Computed values

formula  space group  system  theory  remark  result  lab value
Cu3Ti-type Cu3Sn  -  +3.6% (001) biaxial strain, out-of-plane dimension fixed  PBE+D3(BJ)  -  density of states within about 0.2 eV of the Fermi level 0.273 states/eV per atom  -
Li2H2SbCl  Pm  -  DFT-PBE  -  volume 19 Å³ per atom  -
CrNbO4  I-4m2  +0.5% biaxial strain in the (110) plane  DFT-PBEsol  -  calculated band gap 0.0 eV  unstrained CrNbO4 (alloy, P42/mnm): band gap = 2.39 eV (UV-vis diffuse reflectance)
Mo1 W1  R3, No. 146  uniaxially strained by -0.5% along [1-100]  PET-OMat-S (machine-learned potential)  -  volume 16 Å³ per atom  -
Cl2 P2 Sc1 Ta1  P2/m, No. 10  P = 4 GPa  PBE+D3(BJ)  -  volume 18 Å³ per atom  -
Bi2 Ca1 Mn1  I-4m2, No. 119  -  DFT-PBEsol  -  calculated band gap 0.0 eV  Bi2 Ca1 Mn1 (P4/nmm): band gap = 0 eV (a metal, no gap)
monoclinic HfO2  P21/c, No. 14  uniaxially strained by +1.6% along [010]  HSE06+D3(BJ)  -  calculated band gap 5.6 eV  unstrained HfO2 (monoclinic, P21/c): band gap = 5.8 eV
Al4 Ba1 Pb1 Te8  P422, No. 89  under biaxial strain of -1.5% in the (001) plane  DFT-PBE  -  energy relative to the unstrained cell 2.269 meV/atom; mean in-plane stress, positive in tension -0.710 GPa  -
As3 Ga1 In2  P3m1, No. 156  under biaxial strain of +4.5% in the (0001) plane  DFT-PBE  without LO-TO splitting  highest zone-center phonon 247 cm⁻¹  -
IrCu  R-3m  -  PET-OMat-S (machine-learned potential)  -  volume 13 Å³ per atom  -
C1 Ge1 Si2  P3m1, No. 156  under biaxial strain of -0.5% in the (0001) plane  PET-OMAD-S (machine-learned potential)  -  volume 15 Å³ per atom  -
InGaSe2  R3m  +2% biaxial strain in the (0001) plane  r²SCAN+D3(BJ)  -  calculated smallest direct gap 0.371 eV  -
Hf2 S6 Ti1  P-3m1, No. 164  in the unit cell of Hf2TiSe6  hybrid DFT (HSE06)  -  calculated band gap 1.4 eV  -
δ-TiN  -  P = 12 GPa  DFT-PBE  -  volume 9 Å³ per atom  TiN (Fm-3m) at ambient pressure: volume = 9.51 Å³/atom (diffraction)
Nb2AlC MAX phase  -  under biaxial strain of +2% in the (11-20) plane  PET-OMat-S (machine-learned potential)  -  energy relative to the unstrained cell 11.38 meV/atom; mean in-plane stress, positive in tension 6.101 GPa  -
Sr2AlNbO6  P4/mmm  -  MACE-MPA-0 (machine-learned potential)  -  bulk modulus 158 GPa  -
Al4 Co1 Ni2 Ru1  R-3m, No. 166  under biaxial strain of +1.6% in the (0001) plane  PET-OMat-S (machine-learned potential)  -  volume 13 Å³ per atom  -
Li4 O6 Ta1 Y1  C2, No. 5  -  DFT-PBEsol  -  electron effective mass 0.83 electron masses  -
Ga2AlAs3  Imm2  +1.6% uniaxial strain along [010], other dimensions held  DFT-PBE  -  hole mass (harmonic mean over directions) 0.096 m_e; energy relative to the unstrained cell 2.164 meV/atom; uniaxial stress, positive in tension 1.891 GPa  -
Hf2 N4 Ru1 W1  Pmmm, No. 47  -  SCAN  -  volume 11 Å³ per atom  -
Bi1 Li2 Nb1 O6  R-3, No. 148  -  HSE06@PBE  -  calculated smallest direct gap 3.477 eV  -
Te2 W1  -  two-dimensional structure  HSEsol  -  calculated band gap 1.4 eV  -
Cd1 Hg1 Sn2 Te4  Cm, No. 8  -  DFT-PBE  -  hole mass (harmonic mean over directions) 0.247 m_e  -
As3 B2 In1  Cmc21, No. 36  P = 16 GPa  DFT (r2SCAN)  -  volume 15 Å³ per atom  -